crystal; symmetry; system; expt.; theory; remark; calculated band gap [eV]
C₆H₈Br₂N₂Ni; No. 13; in the C₆H₈Cl₂N₂Ni lattice; -; r2SCAN+rVV10; -; 1.05
Co₆NiPd; No. 6; Pm-ordered, unlike-pair fraction 56%; -; r2SCAN; -; 0.00
Pd₄MnNi₄; No. 139; -; -; HSE06; -; 0.00
YTiF₆; No. 225; -0.5% equibiaxial strain in (110); -; PBEsol; -; 0.00
BaSrNiSbO₆; No. 216; -; -; mBEEF; -; 0.00
MgMoF6; P63/mmc; -; -; PBEsol; -; 0.00
MgGeO₃; No. 62; in the MgSiO₃ lattice; unstrained MgGeO3 (Pbca): optical gap 5.68 eV (polycrystal, 295 K, diffuse reflectance); RS-DDH; -; 7.58
TaO; No. 119; in the VO lattice; -; HISS; -; 0.00
CdHgSSe; No. 156; -; -; HSEsol; -; 0.71
Sr₂LiAgIn₄Pb₂; No. 38; -; -; HSE03; -; 0.00
C₈H₈ClNO₆; No. 2; at 2 gigapascals; -; HSEsol; -; 3.42
Cd₃Se₂Te; No. 156; -; -; PBEsol; doubtful: the gap is so narrow that the bands may be crossed or inverted; 0.06
GaY₃N₄; No. 44; -; -; HSE06; -; 1.48
Sr₂CaMgCu₄Sb₄; No. 12; -0.5% equibiaxial strain in (001); -; PBEsol; -; 0.00
C₁₈H₁₆Cl₂N₄Pd; No. 2; at 0.5 gigapascals; -; DD-r2SCANH; -; 5.60
Co₃CuAl₂; No. 156; at 1.5 gigapascals; -; PBEsol+DMFT; -; 0.00
Li₃TaO₄; No. 217; -; Li3TaO4 (alloy, Fm-3m): band gap 4.65 eV; evGW0@r2SCAN; -; 7.31
TiNi₄S₄; No. 121; -; -; HSE06; -; 0.00
CrMo₂Mn₆Si₃; No. 12; -; -; PBEsol; -; 0.00
double perovskite MgLa₂GeO₆; -; -2% equibiaxial strain in (0001); -; DD-PBE0; -; 6.36
CsVCl₃; No. 194; biaxially strained by +1.5% in the (0001) plane, cell otherwise fixed; -; r2SCAN; doubtful: the run may have ended in a false, metastable or unconverged electronic or spin state; 0.00
SrCaNb₂O₆; No. 121; -; -; r2SCAN; -; 0.00
Au₂ZnGeSe₄; No. 31; -; -; HSE06; -; 1.32
Ba₄Au₂SbP; No. 10; in the Ba₄Au₂AsP lattice; -; HSE06; -; 0.32
anorpiment (As₂S₃); -; -; As2S3 (amorphous): optical gap 2.32 eV (Tauc plot); PBEsol+D3(BJ); doubtful: it relaxed to a cell whose proportions differ from the given one's by over 8%; 1.19
Fe₃GaN; No. 63; -; -; HSE06; -; 0.00
PoSe₂; No. 166; [11̄00] axis strained uniaxially by +3%; -; SCAN; -; 0.30
Pb2SSe; P4/nmm; -; PbS0.5Se0.5 (alloy, Fm-3m): band gap 0.33 eV (300 K); LDA (VWN); -; 0.21
Ag₃VTe₄; No. 215; -; -; HSE06; -; 1.36
BaAuZn; No. 63; -; -; r2SCAN; -; 0.00
TaNbPtCo₃; No. 160; -; -; TPSS; -; 0.00
Pt₅Ga₃; No. 55; [001] axis strained uniaxially by -2%; -; HSE06; -; 0.00